Mg₄AlSb (magnesium aluminum antimonide) (No. 166), neutral Mgᵢ, 24-atom host supercell, chemical potentials taken from the elemental phases by PET-MAD-S 1.6 (machine-learned potential) => E_f 0.65 eV
(110)-oriented YPbPS surface (No. 123), 8.6 Å thick layer by DFT (PBEsol) (remark: doubtful) => near-Fermi-level density of states (DOS, window half-width ≈ 0.2 eV) 0.089 states/eV per atom
PdNiGe₂ (palladium nickel germanide) (No. 31), (100) slab, 7.1 Å thick layer by DFT (PBEsol) => workfunction 4.58 eV
(100)-oriented rutile-type chromium(IV) oxide surface, 6.7 Å thick layer by DFT (PBE) => near-Fermi-level density of states (DOS, window half-width ≈ 0.2 eV) 0.428 states/eV per atom, degree of spin polarisation around E_F 99.99 %, largest local magnetic moment (spin contribution) 2.358 Bohr magnetons
Sn₃S₂Se₄ (No. 8), two-dimensional crystal, number of layers: 1 by DFT (LDA) => hole conductivity effective mass (directional harmonic mean) 0.387 m0
(100)-oriented ordered PtGe₀.₅Si₀.₅ surface (No. 31), 7.3 Å thick layer by DFT (LDA) (remark: doubtful: it includes the strain energy of another functional's geometry) => surface energy σ 1.63 J/m2
CdCrSe₂ (cadmium chromium selenide) (No. 160), (112̄0) slab, 6.2 Å thick layer by DFT (PBEsol) => near-Fermi-level density of states (DOS, window half-width ≈ 0.2 eV) 0.384 states/eV per atom, degree of spin polarisation around E_F 99.89 %, largest local magnetic moment (spin contribution) 3.662 Bohr magnetons
(101̄0)-oriented wurtzite indium monoarsenide surface, 11.3 Å thick layer by hybrid DFT (HSE06) => calculated VBM–CBM gap 1.11 eV [measured: InAs (wurtzite, P63mc): band gap = 0.48 eV (nanostructure, 10 K, polarized photocurrent spectroscopy)]
(110)-oriented Heusler NbNi₂Al surface, 8.4 Å thick layer by DFT (LDA) (remark: doubtful: it includes the strain energy of another functional's geometry) => surface energy σ 2.47 J/m2
(001)-oriented monoclinic hafnium(IV) oxide surface (No. 14), 10.3 Å thick layer by LAK (remark: doubtful: it includes the strain energy of another functional's geometry) => surface energy σ 1.60 J/m2
(001)-oriented C49 hafnium disilicide surface, 3.7 Å thick layer by DFT (PBE) => workfunction 4.28 eV [measured: HfSi2 (Cmcm): work function = 4.51 eV (298 K)]
Fe, (001) film, about 13 Å thick, with Ta for the outermost Fe by MS2 => total magnetic moment per atom 1.67 μ_B/atom
ordered ScGe₂Ta₀.₅Nb₀.₅O₈ (No. 5) by SevenNet-l3i5+D3(BJ) (machine-learned potential) => Voigt–Reuss–Hill shear modulus 73.03 GPa, isotropic Young's modulus in the Voigt–Reuss–Hill (VRH) scheme 196.4 GPa, highest Gamma-point phonon wavenumber of the calculated cell 786.8 1/cm, mixing energy relative to ScGe₂NbO₈ and ScGe₂TaO₈ in the I4̄ structure -0.145 meV/atom, ν_H 0.344, isotropic aggregate V_P 7.054 km/s
CdZn₅S₃Se₃ (No. 156) by DFT (PBEsol) (remark: doubtful) => static relative permittivity 10.1
Nb₂Se₃ (niobium selenide) (No. 11), (010) slab, 6.9 Å thick layer by r2SCAN+D3(BJ)-ATM => surface energy σ 1.00 J/m2
TaMo3S8 (Pmm2), neutral S vacancy (site 1 of 4), 24-atom cell by DFT (LDA) => near-Fermi-level density of states (DOS, window half-width ≈ 0.4 eV) 0.342 states/eV per atom
zirconium(IV) oxide (ZrO₂) (No. 137), (100) slab, 9.0 Å thick layer by DFT (PBE) => VBM depth below vacuum 5.30 eV
(110)-oriented B2 IrAl surface (No. 221), 8.5 Å thick layer by DFT (PBEsol) => mean NN distance 2.541 Å, slab thickness between the outermost nuclei 6.567 Å, shortest nearest-neighbor distance 2.499 Å
aluminum orthotantalate (AlTaO₄) (No. 119), (100) slab, 5.7 Å thick layer by DFT (LDA) => calculated VBM–CBM gap 1.78 eV
alpha-trisilicon tetranitride, C_N (site 2 of 4), 1/16 substitution by DFT (PBE) => cell parameter a 7.923 Å, lattice constant c 5.615 Å, average of the 3 shortest interatomic distances from the doping site 1.825 Å, volume change per atom 1.129 %
MgInAlO4 (R3m), (11-20) surface, 4.9 Å film by DFT (PBEsol) => electron affinity (EA) 3.92 eV
NiAs-type CrTe (P63/mmc), (10-10) surface, 10.5 Å film by CHGNet 0.3.0 (machine-learned potential) => surface energy σ 0.16 J/m2
rock-salt lead monoselenide by WC => volume per atom 29.0 Å^3/atom [measured: volume = 28.45 Å³/atom (120 K, diffraction)]
elemental silicon (Si), (001) slab, 10.9 Å thick hydrogen-passivated film by DFT (PBEsol) => calculated E_g (direct) 1.077 eV [measured: bulk Si (Fd-3m): smallest direct gap = 3.37 eV (298 K)]
CaMgC₄ (calcium magnesium carbide) (No. 8), (010) slab, 7.4 Å thick layer by DFT (PBE) => electron affinity (EA) 3.19 eV
Mg2HgZnSe4 (Cm) by DFT (PBEsol) => electron effective mass m* 0.10 m0
ordered In₀.₅Al₀.₅Sb (No. 156), neutral In_Sb (next to 1 Al and 3 In), 36 atoms per supercell by r2SCAN0 (remark: doubtful) => net spin magnetic moment per cell 2 Bohr magnetons
(112̄0)-oriented Ge₃C surface (No. 156), 8.9 Å thick layer by PBE+D3 => electron affinity (EA) 4.32 eV
In2O3, (0001) film, about 10 Å thick by DFT (LDA) => calculated VBM–CBM gap 1.40 eV
(110)-oriented cubic aluminum monophosphide surface, 9.6 Å thick layer by hybrid DFT (HSE06) => calculated VBM–CBM gap 1.67 eV [measured: bulk AlP (F-43m): band gap = 2.45 eV (300 K, indirect)]
M'-YTaO4 (P2/c), neutral Ta vacancy, 24-atom cell by DFT (PBE) => net spin magnetic moment per cell 5 Bohr magnetons
TaVNb₂O₁₀ (tantalum vanadium niobium oxide) (No. 6) by DFT (PBE) => density 4.051 g/cm3, mean NN distance 1.813 Å, cell parameter a 5.616 Å, cell length b 3.517 Å, lattice constant c 11.99 Å, interaxial angle β in the conventional cell 90.94 deg